Calculated properties

Crystal	Space group	Case	observed	Theory	Remark	Result
rhombohedral FeLaO<sub>3</sub>	-	-	FeLaO3 (Pnma): ordered moment = 4.6 μB (for Fe)	LDA	-	DOS within ~0.2 eV of E<sub>F</sub> 0.714 states/eV per atom; DOS spin polarization near E<sub>F</sub> -64.37 %; largest local magnetic moment (spin contribution) 2.768 μB
Na<sub>2</sub>KP	Pmmn	+1.5% biaxial strain parallel to (001)	-	GGA-PBEsol	-	atomic volume 27.8 Å³ per atom
Ga<sub>2</sub>MnBaGe	P4/mmm	ε<sub>biax</sub> = +2.4% in the (100) plane, all other strains zero	-	r²SCAN	without LO-TO splitting	highest phonon wavenumber at q = 0 (without LO–TO splitting) 308 cm^-1
Hf4SiC2P	P-6m2	-	-	PET-OMAD-S (machine-learned potential)	-	stiffness matrix element C44 151.5 GPa; Hill-averaged Poisson ratio 0.238; polycrystalline longitudinal sound velocity 5.375 km/s; isotropic aggregate V<sub>S</sub> 3.151 km/s; θ<sub>D</sub>^el 421.5 K
AuYSr<sub>2</sub>O<sub>6</sub>	Fm-3m	-	-	GGA-PBEsol	-	calculated band gap 2.01 eV
palmierite-type Nb<sub>2</sub>Ba<sub>3</sub>O<sub>8</sub>	-	-	a = 6.048, c = 21.289 Å (diffraction)	r²SCAN	-	lattice parameter a 6.062 angstrom; c-axis length 21.36 angstrom; density 5.319 g/cm^3; mean NN distance 2.030 angstrom; longest Ba–neighbour distance in the first coordination sphere 2.783 angstrom
SrCaZnGa	F-43m	on the lattice of SrCaMgGa	-	LDA	-	calculated band gap 0.00 eV
Ga3PN2	Cmc21	on the lattice of Ga3AsN2	-	HSE	-	calculated minimum direct band gap 2.608 eV
Cd<sub>3</sub>PBr<sub>2</sub>Cl	Pm	-	-	r²SCAN	-	CBM effective mass 0.23 m_0
GaIrSr<sub>2</sub>	R3m	-	-	GGA-PBEsol	-	ΔE<sub>f</sub> -0.42 eV atom⁻¹
TaLuO<sub>4</sub>	C2/m	-	-	revPBE0	-	calculated band gap 6.27 eV
GaGe<sub>5</sub>	P-3m1	-	-	GGA-PBEsol	-	density 6.469 g/cm^3; mean NN distance 2.952 angstrom; lattice parameter a 2.962 angstrom; c-axis length 14.62 angstrom; mean distance between the germanium site and the 12 closest atoms 2.973 angstrom